Computed values

Q: What does DFT (PBEsol) give for tin silicide (SnSi<sub>4</sub>) (No. 166)?
A: The cell volume per atom is 22.6 Å³/atom.

Task: estimate the rigid-ion Morse (force field) result for hexagonal GeO<sub>2</sub> (ε<sub>biax</sub> = +1% in the (10-10) plane).
Answer: cell volume per atom 17.0 Å³/atom
Experimentally, unstrained GeO2 (P3121) has a volume of 13.54 Å³/atom (298 K, diffraction).

Q: What does DFT (PBEsol) give for RuCo2NiSi8 (Cm)?
A: The cell volume per atom is 13.2 Å³/atom.

Task: estimate the Stillinger-Weber (force field) result for CdZnSSe (P3m1).
Answer: cell volume per atom 23.6 Å³/atom